Crystal & Symmetry & System & Functional & Remark & Result & expt. \\
\hline
Fr2Tl2I3Br & No. 6 & +1% axial strain in the [001] direction & r2SCAN & - & calculated direct band gap 3.411 eV & - \\
wurtzite SiC & - & - & DD-RSH-CAM & - & calculated direct band gap 5.382 eV & SiC (cubic, F-43m): smallest direct gap 6.0 eV (300 K) \\
RuGe & No. 191 & - & PBEsol & - & cell volume per atom 16 Å^3/atom & - \\
quaternary Heusler MnCoNiSn & - & -1% (001) biaxial strain & PBEsol+DMFT & - & largest screened d-shell local moment in the paramagnetic phase 3.593 μB; maximum equal-time d-shell moment 3.732 μB & - \\
Li2MnSnSe4 & No. 82 & +3% (001) biaxial strain & HSE06 & - & cell volume per atom 26 Å^3/atom & - \\
VMoPt4 & No. 47 & - & PBEsol+SOC & - & calculated energy gap 0.0 eV & - \\
TaWCu2 & Pm & - & PBEsol & - & ρ(300 K) 18 uOhm cm & - \\
LaPd2SbAs & No. 63 & - & HISS & - & calculated energy gap 0.0 eV & - \\
W2MoS3Se3 & No. 8 & - & GW (G0W0 from r2SCAN) & - & calculated energy gap 1.4 eV & - \\
MgV2O6 & No. 12 & -2.4% biaxial (010) strain at constant perpendicular cell length & HSE06 & without LO-TO splitting & highest phonon wavenumber at q = 0 (without LO–TO splitting) 1063 cm⁻¹ & unstrained MgV2O6 (C2/m): highest zone-centre phonon 925 cm⁻¹ (powder, Raman) \\
Sr2Cd2In6O12Te & No. 42 & - & r2SCAN+D3(BJ)-ATM & doubtful & average high-frequency dielectric constant 3.695; mean long-wavelength refractive index 1.922 & - \\
NbPd4 & No. 87 & -1.5% (001) biaxial strain & PET-OMat-S (machine-learned potential) & - & total energy per atom referenced to zero strain 3.544 meV per atom; half-trace of the in-plane stress tensor (compression negative) -2.523 GPa & - \\
Pd5AgSe & P4/mmm & - & GAM & - & E_f -0.1 eV/atom & - \\
RbLi2As & R-3m & - & r2SCAN & - & calculated direct band gap 0.792 eV & - \\
PtAu3 & No. 12 & +2.4% (001) biaxial strain & HISS+SOC & - & cell volume per atom 17 Å^3/atom & - \\
TaVPd2Al2 & No. 115 & - & LDA & - & bulk modulus 164 GPa & - \\
GeSi2 & I-4m2 & +2.4% uniaxial strain along [001] & PET-OMAD-S (machine-learned potential) & - & cell volume per atom 21 Å^3/atom & - \\
TiAgCuSn & F-43m & on the lattice of TiRhCuSn & SCAN & doubtful & magnetic moment per atom 0.0 μB/atom & - \\
ZnSiF6 & No. 148 & - & HLE16 & - & calculated direct band gap 8.241 eV & - \\
Ta4NbWC3 & P3m1 & - & LDA & doubtful: the k-mesh, or the interpolation on it, may be too coarse & N(E) within ~0.2 eV of EF 0.321 states/eV per atom & - \\
La2Ag3NiAl2 & No. 156 & - & PBEsol & - & elastic modulus C33 82.58 GPa; elastic modulus C44 26.15 GPa; Poisson's ratio νH in the Hill approximation 0.341; longitudinal wave velocity of the polycrystalline aggregate 3.991 km/s; aggregate shear-wave velocity VS 1.960 km/s; ΘD (elastic) 237.1 K & - \\
TaRu & No. 65 & - & r2SCAN-L & - & N(E) within ~0.2 eV of EF 0.866 states/eV per atom; average electron speed at the Fermi level 4.349 10⁵ m/s & - \\
GaSe & No. 58 & - & r2SCAN & - & cell volume per atom 26 Å^3/atom & GaSe (P63/mmc): volume 24.24 Å³/atom (diffraction) \\
SiZrCN & No. 160 & - & r2SCAN & - & E_f -0.5 eV/atom & - \\
Au2AgGa & No. 166 & - & MACE-MPA-0 (machine-learned potential) & - & Hill shear modulus 11.47 GPa; E_VRH 32.96 GPa; elastic modulus C11 87.77 GPa; elastic modulus C12 75.66 GPa; elastic modulus C13 89.23 GPa; elastic modulus C33 144.9 GPa & - \\
wolframite InTaO4 & - & +0.5% (001) biaxial strain & PET-OMat-S (machine-learned potential) & - & total energy per atom referenced to zero strain 0.509 meV per atom; half-trace of the in-plane stress tensor (compression negative) 1.298 GPa & - \\
Li4CuPBrCl & No. 44 & - & r2SCAN+D3(BJ) & - & E_f -1.1 eV/atom & - \\
K2MgCl2I2 & No. 139 & - & r2SCAN & - & cell volume per atom 32 Å^3/atom & - \\
NbW3 & No. 131 & - & HSE06 & - & E_f 0.1 eV/atom & - \\
LuZnNO & P4/mmm & - & LDA & - & N(E) within ~0.2 eV of EF 0.025 states/eV per atom & - \\
BeZnS2 & No. 31 & - & SG4 & doubtful & harmonic average of the effective mass of holes over crystal directions 0.714 m_e & - \\
Ag2ZnHfTe4 & No. 121 & - & r2SCAN & - & E_f -0.4 eV/atom & - \\